Computed values

1. α-NiMoO4 (C2/m): BLYP largest spin moment on one atom 1.533 μB; vs observed: ordered moment = 1.62 μB (for Ni, 1.5 K, neutron powder diffraction)
2. PtV2Ge4 (R-3m), on the lattice of PtNi2Ge4: HISS density of states within about 0.2 eV of the Fermi level 0.208 states/eV per atom, spin polarisation near the Fermi level 41.62 %, largest spin moment on one atom 2.099 μB
3. Rh-Co-Ni-Ga compound RhCo₃Ni₂Ga₆ (#139), (110) biaxial strain, ε = +1.5%: DFT-HSE06 density of states within about 0.4 eV of the Fermi level 0.224 states/eV per atom, spin polarisation near the Fermi level 5.89 %, largest spin moment on one atom 1.571 μB
4. lead monosulfide (#38), (001) biaxial strain, ε = +0.5%: PET-OMAD-S (machine-learned potential) (remark: doubtful: it relaxed to a cell whose proportions differ from the given one's by over 8%) volume 28.9 Å³ per atom; vs observed: unstrained PbS (Fm-3m): volume = 25.98 Å³/atom (200 K, diffraction)
5. Hf-Mo-Co compound Hf₅MoCo₄ (#123): PET-OMat-S (machine-learned potential) volume 16.2 Å³ per atom
6. dibismuth triselenide (#166): DFT-r2SCAN volume 27.6 Å³ per atom; vs observed: volume = 28.38 Å³/atom (diffraction)
7. C₆H₁₂N₂S₄ (#2): r²SCAN+rVV10 median energy of the optical transitions 4.438 eV
8. strontium palladium iron arsenide SrPdFeAs₂ (#22), +1.6% [001] uniaxial strain: DFT-PBEsol longest distance from Sr to its first shell of neighbours 3.511 Å, mean transverse strain -0.498 %
9. Sc-Ir compound Sc₄Ir₃ (#166), -0.5% [112̄0] uniaxial strain: DFT-HSE06 density of states within about 0.2 eV of the Fermi level 0.540 states/eV per atom, energy relative to the unstrained cell 0.157 meV/atom, uniaxial stress, positive in tension -0.603 GPa
10. C6H6N2O4Se (Cc), on the lattice of C6H6N2O4S: AK13 calculated band gap 3.15 eV
11. Y3AlO6 (R3): HSE06@PBE calculated band gap 6.42 eV
12. Ga₃Al₃As₂Sb₄ (#156), (101̄0) biaxial strain, ε = -2.4%: DFT-PBEsol energy relative to the unstrained cell 11.74 meV/atom, mean in-plane stress, positive in tension -2.849 GPa